Benchmark for SrN2 (I4/mmm)

Lattice constant c
- calculated, r2SCAN: 6.287 Å
- calculated, PBEsol: 6.228 Å
- calculated, PBE: 6.302 Å
- experiment: 6.296 Å (298 K, powder X-ray diffraction)

Bulk modulus
- calculated, r2SCAN+rVV10: 78 GPa
- calculated, LDA: 90 GPa
- calculated, PET-OMAD-S (machine-learned potential): 78.01 GPa
- calculated, r2SCAN: 75 GPa
- calculated, PBEsol: 79.16 GPa
- experiment: 78 GPa (298 K, synchrotron powder XRD in a diamond-anvil cell)

Lattice constant a
- calculated, PBE: 3.85 Å
- calculated, r2SCAN: 3.81 Å
- calculated, PBEsol: 3.776 Å
- experiment: 3.805 Å (298 K, powder X-ray diffraction)